NiAs-type PtSb | LDA | volume 20.5 Å³/atom [experiment: volume 20.10 Å³/atom (diffraction)]
Ti2CSn MAX phase [P63/mmc] | PBE | density of states within about 0.2 eV of the Fermi level 0.473 states/eV per atom
AlBAs2 [P-4m2] | HSE06@PBE | calculated band gap 1.34 eV
KLi<sub>3</sub>Br<sub>4</sub> [Pm-3m, #221] | PBEsol | transverse speed of sound in a polycrystal 2.034 km/s | elastic Debye temperature 230.6 K
metallic silver [Fm-3m, #225] | PBEsol | volume 16.6 Å³/atom [experiment: volume 17.06 Å³/atom (diffraction)]
InAlP<sub>2</sub> [P3m1, #156], biaxially strained by -3% in the (0001) plane | PBEsol | hole mass (harmonic mean over directions) 0.295 m_e | shear modulus (Hill average) 36.93 GPa | Young's modulus (Hill average) 97.44 GPa | elastic constant C11 144.3 GPa | elastic constant C12 68.34 GPa
CdGeN2 [R-3m] | PET-MAD-S 1.6 (machine-learned potential) | lowest optical phonon at the zone centre (negative if imaginary) 105.5 cm⁻¹ | mean lattice thermal conductivity at 300 K 6.922 W/(m K) | lattice thermal conductivity across the c axis at 300 K 7.415 W/(m K) | lattice thermal conductivity along the c axis at 300 K 5.937 W/(m K) | mean lattice thermal conductivity at 300 K with a single isotope of each element 7.054 W/(m K)
YAlN2 [P3m1], +2% biaxial strain in the (0001) plane, other dimensions held | rSCAN | calculated band gap 2.18 eV
wurtzite zinc monoxide, biaxially strained by +0.75% in the (0001) plane | PBE0@PBE | calculated smallest direct gap 3.329 eV [experiment: unstrained ZnO (P63mc): band gap 3.25 eV]
trilithium antimonide [Fm-3m, #225], biaxially strained by +0.8% in the (001) plane | PBEsol+D3(BJ) | volume 16.2 Å³/atom [experiment: unstrained Li3Sb (Fm-3m): volume 17.64 Å³/atom (diffraction)]
NaCl-type rubidium iodide | PBEsol | lattice constant a 7.293 Å | density 3.637 g/cm³ | mean distance to the nearest neighbour 3.646 Å [experiment: a = 7.342 Å (NaCl structure, 300 K), density 3.55 g/cm³ (NaCl type)]
strontium monosilicide [Cmcm, #63] | PET-OMAD-S (machine-learned potential) | shear modulus (Hill average) 28.16 GPa | Young's modulus (Hill average) 69.30 GPa | Poisson's ratio (Hill average) 0.231 | longitudinal speed of sound in a polycrystal 4.730 km/s | transverse speed of sound in a polycrystal 2.799 km/s | elastic Debye temperature 308.7 K